According to CAM-B3LYP, CdI2-type germanium(II) iodide (P-3m1, #164) (on the r2SCAN+rVV10 structure) has a calculated bandgap energy of 5.14 eV. Experimentally, it has a band gap of 2.59 eV (optical measurement).

According to HSEsol, spinel cadmium thiochromite has a calculated bandgap energy of 1.79 eV. In experiments on it, the optical gap is 1.57 eV (spinel, absorption edge).

At the HSE06 with spin-orbit coupling level, zinc-blende beryllium selenide (on the r2SCAN structure) shows a calculated bandgap energy of 3.34 eV. Experimentally, BeSe (F-43m) has a band gap of 4.0 eV.

At the PBE0 level, BaMn2P2 (I4/mmm) shows a calculated bandgap energy of 1.76 eV.

According to r2SCANh, CdI2-type manganese diiodide has a calculated bandgap energy of 3.58 eV. Experiment gives MnI2 (P-3m1) a band gap of 4.4 eV (film, 1 layer, scanning tunnelling microscopy and spectroscopy).

At the HSEsol level, Tl2TeI6 (P21/c) shows a calculated bandgap energy of 2.12 eV. Experimentally, it has an optical gap of 1.47 eV (optical).

At the HSE06+D3 level, rhombohedral LaAlO3 (R-3c) shows a calculated bandgap energy of 5.43 eV. In experiments on it, the band gap is 5.6 eV (perovskite).

According to G0W0@PBE, Sr-åkermanite (distrontium magnesium disilicate) (P-42<sub>1</sub>m, #113) (on the r2SCAN structure) has a calculated bandgap energy of 7.42 eV. In the lab, Sr2MgSi2O7 (P-421m) shows an optical gap of 7.0 eV (roughly, between 10 K and room temperature, from the excitation spectra of Eu²⁺).